According to LDA, ZrSe2 (Fm-3m) has a volume of 22.5 Å3/atom.
According to GFN1-xTB (tight binding), ordered Si₀.₅Sn₀.₅ (Fm3̄m, cubic) has a volume of 19.6 Å3/atom.
According to LDA, Ge1 O2 (C2, monoclinic) has a volume of 18.3 Å3/atom. Experimentally, Ge1 O2 (P42/mnm) has a volume of 9.26 Å³/atom (diffraction).
At the PET-MAD-S 1.6 (machine-learned potential) level, Be5 Hf1 (P6/mmm, hexagonal) shows a volume of 10.1 Å3/atom.